Formula & Space group & System & measured & Functional & Remark & Result \\
\hline
lutetium oxysulphide & P-3m1 & neutral point defect Va_O, 30-atom cell & Lu2O2S (P-3m1): optical gap = 4.48 eV (at an unstated temperature, by diffuse reflectance, on a powder) & DD-PBE0+SOC & doubtful & computed largest eigenvalue gap in the neighborhood of the Fermi level 2.296 eV \\
Pt-Ni-Cu compound Pt2NiCu3 & C2/m & (110)-oriented surface, 10.1 Å film & - & hybrid DFT (HSE06) & doubtful: it includes the strain energy of another functional's geometry & surface energy 2.0 J m⁻² \\
Co-Pd-Mn-Ga compound Co7PdMn4Ga4 & Amm2 & middle pair & - & DFT (r2SCAN) & doubtful: it includes the strain energy of another functional's geometry & E_int of the pair (< 0 for attraction) -0.061 eV \\
Y-Ag-Al compound YAg2Al & Fm-3m & (110)-oriented surface, 9.5 Å film & - & hybrid DFT (HSE06) & - & work function φ 3.6 eV \\